First-principles data

| Crystal | Space group | Case | experimental value | Theory | Remark | Result |
|---|---|---|---|---|---|---|
| zinc-blende GaN | F-43m | +0.8% biaxial strain in the (001) plane | unstrained GaN (sphalerite, F-43m): band gap 3.27 eV | GLLB-SC | - | computed minimum direct energy gap 2.873 eV |
| SrAl4 | I4/mmm, no. 139 | +1.6% biaxial strain in the (100) plane | - | r²SCAN | - | lowest zone-centre optic mode frequency (negative when imaginary) 72.30 cm-1 |
| Ti4VN5 | R-3m, no. 166 | +2.25% biaxial strain in the (11-20) plane | - | GFN1-xTB (tight binding) | - | strain energy E_s 9.332 meV per atom; average in-plane stress (tensile positive) 7.386 GPa |
| AlB3N4 | Imm2, no. 44 | - | - | PBEsol+D3(BJ) | - | average electron effective mass 0.62 m_0 |
| Sb2Se2Te | - | two-dimensional structure | - | r²SCAN | - | computed band-gap energy 0.90 eV |
| Pb2FeTaO6 | P4/mmm, no. 123 | - | - | PET-OMat-S (machine-learned potential) | without LO-TO splitting | highest phonon wavenumber at q = 0 (without LO–TO splitting) 703 cm-1 |
| BiNiO3 | R3c | +1.5% biaxial strain in the (11-20) plane | unstrained BiNiO3 (P-1): ordered moment 1.76 μB (for Ni, 5 K, neutron powder diffraction) | PBE | - | maximum site-projected spin moment 0.647 μ_B; strain energy E_s 2.502 meV per atom; average in-plane stress (tensile positive) 2.449 GPa |
| NbMoCN | P3m1, no. 156 | +1% uniaxial strain along [0001] | - | r²SCAN | - | a-axis length 2.949 angstrom; lattice parameter c 5.593 angstrom; theoretical density 8.470 g/cm3; mean nearest-neighbour (NN) spacing 2.178 angstrom; d_min(C–first shell) 2.153 angstrom; longest C–X distance (X = first-shell neighbor) 2.228 angstrom |
| VS2 | - | two-dimensional structure | - | r²SCAN | doubtful: a missing or small moment may come from starting with too little spin, or none | work function 5.60 eV |
| K3NaTe2O6 | P-3, no. 147 | - | - | r²SCAN | - | average electron effective mass 1.18 m_0 |
| In4Ga2As3Sb3 | Amm2, no. 38 | at 6 GPa | - | revPBE | - | computed band-gap energy 0.00 eV |
| Nb5C2N3 | Immm, no. 71 | -1.2% biaxial strain in the (001) plane | - | PET-OMAD-S (machine-learned potential) | - | volume 10.6 A^3/atom |
| Hf4Ti2SiGeO16 | P-4m2, no. 115 | - | - | PBE | doubtful: it includes the strain energy of another functional's geometry | E_f -3.04 eV per atom |
| Ta3WSe8 | Imm2, no. 44 | - | - | PBE | doubtful: it includes the strain energy of another functional's geometry | E_f -0.74 eV per atom |
| MgSnN2 | P3m1, no. 156 | - | - | PET-OMat-S+D3(BJ) (machine-learned potential) | - | shear modulus (VRH average) 59.92 GPa; E_Hill 154.0 GPa; C11 219.9 GPa; C12 90.90 GPa; C13 65.10 GPa; C33 198.8 GPa |
| SnSi5C6 | P3m1, no. 156 | +1.5% uniaxial strain along [0001] | - | PBEsol | - | strain energy E_s 3.708 meV per atom; axial stress under uniaxial loading (tensile positive) 7.084 GPa |
| Na4Mg2SeS3 | Pmm2 | - | - | r²SCAN | - | theoretical density 2.071 g/cm3; mean nearest-neighbour (NN) spacing 2.643 angstrom |
| CsRbTeI6 | F-43m | - | - | PET-OMat-S (machine-learned potential) | - | volume 48.4 A^3/atom |
| FeCoSi4 | Imma, no. 74 | - | - | PBE | - | E_f -0.36 eV per atom |
| BaSrTi2O6 | P4mm | - | - | PBE | - | volume 12.9 A^3/atom |
| BaIn2 | P4/nmm, no. 129 | - | - | RPBE | - | volume 37.0 A^3/atom |
| BiNbSe4 | Cmmm, no. 65 | - | - | PBEsol | - | volume 28.2 A^3/atom |
| SbGaS2Te | Imm2, no. 44 | - | - | r²SCAN | - | volume 31.0 A^3/atom |
| ZrSi5C6 | P3m1 | - | - | r²SCAN | - | average electron effective mass 0.83 m_0 |
| TiAl3 | Pmm2, no. 25 | - | - | MACE-MPA-0 (machine-learned potential) | - | volume 16.1 A^3/atom |
| Hf3Nb3C4 | P3m1, no. 156 | at 5 GPa | - | TPSS | - | N(E) within ~0.2 eV of E_F 0.488 states/eV per atom |
| In2P3 | C2/m, no. 12 | on the lattice of Au2P3 | - | PBEsol | - | N(E) within ~0.2 eV of E_F 0.387 states/eV per atom |
| AgBiNCl | R3m, no. 160 | - | - | rev-vdW-DF2 | - | a-axis length 3.633 angstrom; lattice parameter c 20.51 angstrom; theoretical density 7.785 g/cm3; mean nearest-neighbour (NN) spacing 2.517 angstrom; d_min(Cl–first shell) 2.708 angstrom; longest Cl–X distance (X = first-shell neighbor) 2.708 angstrom |
| Ga2AlAs3 | Imm2, no. 44 | - | - | PBE | - | lowest zone-centre optic mode frequency (negative when imaginary) 74.77 cm-1 |
| 3C-SiC | - | - | - | PBE | doubtful: it includes the strain energy of another functional's geometry | structural energy difference relative to the R3m form 0.58 meV per atom |
| LuAlO3 | C2/m, no. 12 | at 4 GPa | - | PBE | - | volume 11.4 A^3/atom |
| LiNaCl2 | R-3m, no. 166 | at 9 GPa | - | revPBE+D3 | - | volume 16.3 A^3/atom |